First-principles data

[DFT (PBEsol)] orthorhombic Ru6Al5Si (space group Cmmm): compression modulus = 230 GPa
[DFT (PBEsol)] monoclinic RuCo6 (space group C2/m): shortest Co–neighbor distance in the first coordination shell = 2.417 Å, longest Co–X distance (X = first-shell neighbor) = 2.536 Å
[HSE06 hybrid DFT] Mg2PbZnTe4 (space group Pm): cell parameter a = 7.620 Å, lattice constant b = 4.548 Å, c = 8.692 Å, calculated density = 5.042 g/cm3, mean NN distance = 2.756 Å, conventional-cell β = 114.6 deg
[HSE06 hybrid DFT] tetragonal MgAg2GeSe4 (space group I-42m): computed bandgap energy = 1.18 eV
[DFT (PBEsol)] chalcopyrite CdSiAs2 (space group I-42d), biaxially strained by -1.5% in the (100) plane: cell volume per atom = 23.4 Å³/atom
[DFT (PBEsol)] tetragonal ZrTiO4 (space group I41md), under 12 GPa pressure (remark: without LO-TO splitting): maximum zone-center phonon frequency (no LO-TO splitting) = 848 1/cm [measured: ZrTiO4 (alloy, Pbcn) at ambient pressure: highest zone-centre phonon = 799 cm⁻¹ (Raman spectroscopy)]
[r2SCAN meta-GGA] rhombohedral CoGeO3 (space group R32), FM state: maximum local spin moment = 2.593 μ_B [measured: CoGeO3 (C2/c): ordered moment = 4.39 μB (single crystal, for Co, 3 K, single-crystal neutron diffraction)]
[r2SCAN meta-GGA] orthorhombic CrAsSe (space group Pca21), udud magnetic order: maximum local spin moment = 3.118 μ_B, relative energy (ferromagnetic start = 0) = 108.0 meV per Cr atom